* AlGa₂N₃ in Cm, -0.75% biaxial strain parallel to (001): PBE calculated min. direct gap 2.465 eV [measured: AlGa2N3 (alloy, P63mc): band gap 4.09 eV (film, photoluminescence peak)]
* HfSi₃C₄ in P3m1, under 20 GPa: r2SCAN (remark: doubtful) electron band mass 0.79 m₀